First-principles data

Q: What does r2SCAN give for RbAlO2 (space group Fd-3m)?
A: The volume is 16.1 Å^3/atom.
As measured, it has a volume of 15.47 Å³/atom (diffraction).

Task: estimate the PBE result for Mn4FeP3 (space group P6322).
Answer: volume 11.1 Å^3/atom

Q: What does r2SCAN+rVV10 give for Tl₂AgSbSe₄ (space group R3m)?
A: The volume is 25.3 Å^3/atom.

Q: What does r2SCAN give for MoB (space group P-6m2)?
A: The volume is 11.3 Å^3/atom.
In the lab, MoB (I41/amd) shows a volume of 10.23 Å³/atom (diffraction).

Q: What does r2SCAN+rVV10 give for Cs₂CaYBr₆ (space group P3̄m1)?
A: The volume is 35.4 Å^3/atom.

Task: estimate the r2SCAN result for YbFeB₄ (space group Cmmm).
Answer: volume 9.2 Å^3/atom

Task: estimate the r2SCAN+U result for LaMnSbO₆ (space group P312).
Answer: volume 13.2 Å^3/atom

Task: estimate the r2SCAN result for Ti₃As₂Se (space group P6₃/mmc).
Answer: volume 17.7 Å^3/atom

Task: estimate the r2SCAN result for TlWF₇ (space group P3).
Answer: volume 17.6 Å^3/atom

Task: estimate the HSE06 result for RbScO2 (space group I-42d).
Answer: volume 19.2 Å^3/atom
As measured, RbScO2 (P63/mmc) has a volume of 14.63 Å³/atom (diffraction).

Q: What does r2SCAN+rVV10 give for RbSrCl₃ (space group Pnma)?
A: The volume is 32.6 Å^3/atom.

Task: estimate the r2SCAN+rVV10 result for Mg₃SbAs (space group C2/m).
Answer: volume 27.9 Å^3/atom